D03 triiron aluminide; MS2 (remark: in its own antiferromagnetic order); magnetic moment: 0.0 Bohr magnetons per atom [observed: saturation moment per atom 1.3 μB]
A15 Mo3Ga (Pm-3n); OFR2; heat of formation: -0.2 eV/atom [observed: formation enthalpy -66.4 kJ/mol (powder, high-temperature direct synthesis calorimetry)]
zirconium(III) iodide (Pmmn, No. 59); r²SCAN; average volume per atom: 42 Å³/atom [observed: ZrI3 (P63/mcm): volume 37.78 Å³/atom (diffraction)]
chalcopyrite zinc tin diphosphide; LAK; average volume per atom: 24 Å³/atom